Calculated properties

Compound, Space group, System, Functional, Calculated band gap [eV], experimental value
α-MoO3, -, structure relaxed with r2SCAN+rVV10, G₀W₀@HSE06, 3.99, band gap = 3.2 eV (orthorhombic alpha-MoO3)
Ba3InS4Cl, I4/mcm, -, revPBE+D3, 2.87, -
vaesite (NiS2), -, structure relaxed at the r²SCAN level, LAK, 1.15, "band gap = 0.3 eV (cubic pyrite, 300 K, optical studies)"
K2EuSiSe5, "P21/c, No. 14", -, PBE0, 2.95, band gap = 2.0 eV (monoclinic)